First-principles data

Formula  Space group  Case  measured  Theory  Remark  Result
Ga2CaSb2  R-3m  -  -  r²SCAN+rVV10  -  quadrupole coupling size (Ga) 22.7 MHz; highest NQR line (Ga) 11.4 MHz; field gradient Vzz (Sb) -11.4 ×10²¹ V/m²; field gradient's asymmetry (Sb) 0.00; quadrupole coupling size (Sb) 149 MHz; highest NQR line (Sb) 44.8 MHz
Chevrel-phase Mo3MgSe4  P-1  -  -  r²SCAN  -  nearest neighbours (Mg–Se) 2.54 Å; nearest neighbours (Mo–Se) 2.56 Å; nearest neighbours (Mo–Mo) 2.59 Å
BiIn8Ca2  P4/mmm  -  -  r²SCAN  -  shear modulus 14.4 GPa; Young's modulus 38.5 GPa; Poisson ratio 0.34; density 6.59 g/cm³; hydrostatic bulk modulus 39.3 GPa; universal anisotropy index 0.31
Pa2BiAcO8  Pmmm  -  -  HSE  -  calculated band gap 3.20 eV
Mo2Rb3Br9  P63/mmc  -  volume = 31.38 Å³/atom (diffraction)  r²SCAN+U+rVV10  -  volume 31.9 Å³/atom
Rh6Mn5Sb  Immm  -  -  r²SCAN  -  electrons per atom (filled shells, Mn 3d) 5.5; band centre from the Fermi level (filled shells, Mn 3d) -2.57 eV; electrons per atom (filled shells, Rh 4d) 8.5; band centre from the Fermi level (filled shells, Rh 4d) -2.51 eV; electrons per atom (filled shells, Sb 5s) 1.5; band centre from the Fermi level (filled shells, Sb 5s) -10.81 eV
Cd4Ag3  Immm  -  -  r²SCAN  -  width of hyperbolic range 0.00 eV; mean interband ε2 from 800 to 2500 nm 7.2
GaPdTm  Pnma  -  -  r²SCAN  -  mean Bader charge (Tm) 1.62 e; mean Bader charge (Pd) -1.37 e; mean Bader charge (Ga) -0.25 e
Ni2ZrSi3  I4/mmm  -  -  r²SCAN  metallic, and in good metals electrons carry most of the heat  bulk over shear modulus 1.65; longitudinal sound speed 7.34 km/s; transverse sound speed 4.25 km/s; mean sound speed 4.71 km/s; Debye temperature 583 K; minimum lattice thermal conductivity 1.5 W/(m K)
GaScY2N  P4/mmm  -  -  r²SCAN  -  states at the Fermi level 0.44 per eV per atom
Ag2NiLa2  C2/m  -  -  r²SCAN  metallic, and in good metals electrons carry most of the heat  bulk over shear modulus 3.54; longitudinal sound speed 3.32 km/s; transverse sound speed 1.50 km/s; mean sound speed 1.70 km/s; Debye temperature 173 K; minimum lattice thermal conductivity 0.41 W/(m K)
CuTi10Sb5  I422  121Sb Mössbauer spectrum  -  r²SCAN  -  mean isomer shift against InSb 2.36 mm/s